Simulation summary

formula	space group	system	theory	calculated Eg [eV]	expt.
rhombohedral perovskite BiAlO3	-	-	r2SCAN+rVV10	3.35	-
PbAuO2Br	Cmcm, #63	-	r2SCANh	2.21	-
ordered HgTe0.5Se0.5	R3m, #160	-	HSE06	0.00	-
Sr2LaCl7	P21/m, #11	-	HSE06	6.11	-
zircon-type ScVO4	I41/amd	-	HSE06	4.17	optical gap = 3.49 eV (77 K, lowest band of the luminescence excitation spectrum)
Rb6AlSb3	P21/m, #11	-	HSE06	0.93	-
Bi3AsO6	R-3m	-	HSE06	3.23	-
C3O3N3Cl3 (TCCA)	P1, #1	-	r2SCAN+D4	3.64	-
Tl2ZrBr6	Fm-3m, #225	-	HSEsol	3.57	-
Sr2Fe(CN)2	I4/mmm, #139	-	r2SCAN	0.00	-
KTlBr2	P4/mmm, #123	-	HSE06	3.19	-
K2Sr2NF3	R-3m	-	an optimally tuned hybrid with spin-orbit coupling	3.14	-
K3BeH5	P63mc	-	r2SCAN+rVV10	3.88	-
Na2FeOS	P4/mmm, #123	-	r2SCAN	1.26	-
ZrO2	P42/nmc	-	HSE06	5.71	band gap = 5.8 eV (tetragonal)
ZrZnBi	P4/nmm, #129	-	r2SCAN	0.00	-
EuCdSi	P63/mmc, #194	-	r2SCAN	0.00	-
Na2CdO2	C2, #5	-	HSE06	2.27	-
CsMn2Be2As3	Pmma, #51	-	r2SCAN+rVV10	1.03	-
LiTlTeCl6	P312	start: HSE06	GW (G0W0 from HSE06)	4.30	-
Tl4HgTeSe2	Ibam, #72	-	HSE06	0.26	-
Rb2AgScCl6	Fm-3m	-	HSE06	4.82	-
KNa3WO5	C2/m, #12	-	r2SCAN+rVV10	4.25	-
Cs2K4BiP	P4/mmm, #123	-	r2SCAN+rVV10	1.38	-